At the PBEsol level, anti-Ruddlesden-Popper Ba4Bi2O shows a ΔHf of -1.50 eV atom⁻¹.
At the HSE06 level, ZrN (P-62m) (remark: doubtful: it includes the strain energy of another functional's geometry) shows a ΔHf of -1.51 eV atom⁻¹. Experimentally, ZrN (B1, Fm-3m) has a formation enthalpy of -365.5 kJ/mol.
According to r2SCAN, MgHf2Sn (P4/mmm) has a ΔHf of -0.19 eV atom⁻¹.
According to vdW-DF3-opt1, Zr3S5Te (P31m) has a ΔHf of -1.58 eV atom⁻¹.
At the r2SCAN level, ScTiB4 (P6/mmm) shows a ΔHf of -1.02 eV atom⁻¹.
According to MS-B86bl, CsHgInF6 (P312) has a ΔHf of -2.11 eV atom⁻¹.
According to mBEEF, WV2Si6 (C222) has a ΔHf of -0.34 eV atom⁻¹.
At the HSE06 level, Y2PdCdAl4 (Amm2) (remark: doubtful: it includes the strain energy of another functional's geometry) shows a ΔHf of -0.64 eV atom⁻¹.
At the HSE06 level, Ag4Cu4Bi3Sb (P-43m) shows a ΔHf of 0.07 eV atom⁻¹.
According to MACE-MPA-0 (machine-learned potential), TaNb6Pd (Pm-3) has a ΔHf of -0.07 eV atom⁻¹.
According to HSE06, Ti3Ta6Mo2W (Immm) has a ΔHf of -0.04 eV atom⁻¹.
According to PBEsol, CrCu3As2 (P-4m2) has a ΔHf of 0.01 eV atom⁻¹.
According to r2SCAN, Sc2HfIr2 (P-3m1) has a ΔHf of -0.96 eV atom⁻¹.
At the r2SCAN level, HfTa5C6 (P-3m1) shows a ΔHf of -0.82 eV atom⁻¹.
At the PBEsol level, In3GaAlSb5 (Imm2) shows a ΔHf of -0.08 eV atom⁻¹.
At the optB88-vdW level, K2Mg3SiP4 (C222) (remark: doubtful: it includes the strain energy of another functional's geometry) shows a ΔHf of -0.65 eV atom⁻¹.
According to r²SCAN+rVV10, LaRhGe (P4/nmm) has a ΔHf of -0.93 eV atom⁻¹.
At the vdW-DF-C09 level, AlIn3 (P63/mmc) shows a ΔHf of 0.12 eV atom⁻¹.
At the PBEsol level, ScTiCu4GeAl (P4/mmm) shows a ΔHf of -0.33 eV atom⁻¹.
According to HSE06, NaMgSb (P4/nmm) has a ΔHf of -0.61 eV atom⁻¹.
According to HSE06, HfCuGaAl (Pmmm) (remark: doubtful: it includes the strain energy of another functional's geometry) has a ΔHf of -0.42 eV atom⁻¹.
According to PBEsol, PtSb2 (Pnnm) has a ΔHf of -0.47 eV atom⁻¹. As measured, PtSb2 (Pa-3) has a formation enthalpy of -159.6 kJ/mol (powder, high-temperature direct synthesis calorimetry).
At the SG4 level, Hf3TiC2N2 (P-6m2) shows a ΔHf of -1.24 eV atom⁻¹.
At the HSE06 level, HfZrVN3 (P-6m2) (remark: doubtful: it includes the strain energy of another functional's geometry) shows a ΔHf of -1.39 eV atom⁻¹.